DFT results

## Pd8Ag (C2/m, #12)
DFT (PBEsol) results
atomic volume: 14.7 Å³ per atom

## Mg2ZnO3 (Cmc21), (110) surface, 9.8 Å film
DFT-LDA results
electron affinity: 3.52 eV

## ScAuGa (P-6m2, #187), point defect Au(Ga)[0], simulation box of 36 atoms
HSE12 results
remark: doubtful
electronic DOS in a window of about ±0.4 eV centered on the Fermi energy: 0.253 states/eV per atom

## Re2STe3 (P-1, #2)
r2SCAN+D3(BJ) results
atomic volume: 23.8 Å³ per atom

## Na2PbI4 (Cmmm, #65), point defect Sb(Pb), 1/4 substitution
DFT-LDA results
calculated widest gap in the density of states around E_F: 1.955 eV
calculated energy separation between the highest filled and lowest empty states: 0.000 eV

## Mg6CoNiAu4 (I4/mmm)
DFT (PBEsol) results
remark: doubtful: it relaxed to a cell whose proportions differ from the given one's by over 8%
electronic DOS in a window of about ±0.4 eV centered on the Fermi energy: 0.460 states/eV per atom
spin polarization near the Fermi level: -16.98 %
maximum spin magnetic moment on a single atom: 0.553 μ_B
mixing enthalpy with respect to P4/mmm Mg3NiAu2 and P4/mmm Mg3CoAu2: 1.736 meV/atom

## Fr3FeF6 (Fm-3m, #225), (110) facet, 13.5 Å thick film
sX-LDA results
valence band maximum below the vacuum level: 8.56 eV

## Cd2HfSnO6 (P2_1/c, #14)
SevenNet-0 (machine-learned potential) results
S-wave velocity of the polycrystalline material: 2.941 km s⁻¹
θ_D^el: 419.9 K

## TiGaF5 (C2/c, #15)
DFT (PBEsol) results
cell parameter a: 8.469 Å
b-axis length: 7.461 Å
unit-cell parameter c: 7.508 Å

## CdZnO2 (I-42d, #122), point defect Ga(Zn), 1/8 substitution
rev-vdW-DF2 results
remark: doubtful: it includes the strain energy of another functional's geometry
ΔE_sub: -1.20 eV

## Ag2Cu3Al8 (Cmmm, #65), point defect Va(Al)[0] (11-fold site), 26-atom simulation cell, with respect to the elemental phases
DFT (PBEsol) results
formation enthalpy: 0.46 eV

## FeRh4AuGa2 (P4/mmm, #123), point defect Va(Ga)[0] (next to 4 Au and 8 Rh), simulation box of 32 atoms
DFT (PBEsol) results
average outward displacement of the defect's nearest neighbors: -0.032 Å
maximum host-atom displacement: 0.197 Å

## TiIrGe (P-6m2, #187), (11-20) facet, 10.6 Å thick film
optB88-vdW results
calculated band-gap energy: 0.00 eV
measured: bulk TiIrGe (Pnma): band gap = 0 eV (a metal, no gap)

## Ti5Se4 (I4/m, #87)
optB86b-vdW results
electronic DOS in a window of about ±0.4 eV centered on the Fermi energy: 0.795 states/eV per atom

## Tl3BS3 (P2_1/m, #11), point defect Br(S) (site 2 of 2), 1/12 substitution
DFT-LDA results
remark: doubtful: it includes the strain energy of another functional's geometry
ΔE_sub: 0.37 eV

## PdCu4 (C2/m, #12), point defect B(i)[0], 30-atom host supercell, Pd-rich regime
r2SCAN+D3(BJ)-ATM results
formation enthalpy: 1.40 eV

## Ta3W4Cr (P4/mmm)
r2SCAN-L results
remark: doubtful: it includes the strain energy of another functional's geometry
formation enthalpy: -0.02 eV/atom

## CaLa2ZrO6 (R-3, #148), (11-20) facet, 8.9 Å thick film
r2SCAN meta-GGA results
surface formation energy: 1.04 J m⁻²

## RuCuPt3Al2 (I4mm, #107)
r2SCAN+SOC results
electronic DOS in a window of about ±0.4 eV centered on the Fermi energy: 0.663 states/eV per atom

## V3Ag2SbS6 (P31m, #157)
r2SCAN meta-GGA results
electronic DOS in a window of about ±0.4 eV centered on the Fermi energy: 0.538 states/eV per atom

## 1T-TiTe2 (P-3m1, #164)
r2SCAN+D3(BJ) results
cell parameter a: 3.776 Å
unit-cell parameter c: 6.564 Å
measured: a = 3.764 Å (CdI2 type, X-ray diffraction)

## Sr2ScSbO6 (C2/m, #12), point defect Va(O)[0] (5-fold site), simulation box of 30 atoms
r2SCAN meta-GGA results
maximum host-atom displacement: 0.244 Å

## HfTiCu3 (P4/nmm, #129), point defect Ta(Hf), 1/8 substitution
r2SCAN meta-GGA results
cell parameter a: 3.182 Å
unit-cell parameter c: 14.28 Å
mean dopant–neighbour distance over the 10 closest atoms: 2.704 Å
relative change in mean atomic volume: -0.678 %

## AuAg12Sn3 (Amm2, #38)
WC results
electronic DOS in a window of about ±0.4 eV centered on the Fermi energy: 0.287 states/eV per atom